{"compound": "Cu12Sb4S13", "space_group": "I-43m", "method": "rev-vdW-DF2", "volume per atom [Å³/atom]": 19.0, "experiment": "volume 19.00 Å³/atom (295 K, diffraction)"}
{"compound": "EuIr2Si2", "space_group": "I4/mmm", "method": "r2SCAN+D4", "E_f [eV/atom]": -1.06}
{"compound": "NaBH4", "space_group": "P42/nmc", "method": "PBE+D3", "E_f [eV/atom]": -0.36, "experiment": "NaBH4 (Fm-3m): formation enthalpy -188.6 kJ/mol (298 K)"}
{"compound": "wurtz-kesterite Li2ZnSnSe4", "method": "r2SCAN+D4", "E_f [eV/atom]": -0.94}
{"compound": "BeAl2O4", "space_group": "Pnma", "system": "r2SCAN-optimized structure", "method": "r2SCAN0", "computed bandgap [eV]": 9.67, "experiment": "band gap 9.0 eV (approximate value)"}
{"compound": "α-Sn", "space_group": "Fd-3m", "method": "r2SCAN+rVV10", "TO phonon frequency at Γ [cm^-1]": 192, "LO(Γ) frequency [cm^-1]": 192, "experiment": "zone-centre TO phonon 202 cm⁻¹ (diamond, zone-centre optical mode, TO and LO degenerate), zone-centre LO phonon 6 THz (α (diamond type))"}
{"compound": "PbFeO(BO3)", "space_group": "Pnma", "method": "BLYP", "E_f [eV/atom]": -1.76}
{"compound": "YAG (Y3Al5O12)", "method": "vdW-DF3-opt2", "volume per atom [Å³/atom]": 10.9, "experiment": "volume 10.82 Å³/atom (296 K, diffraction)"}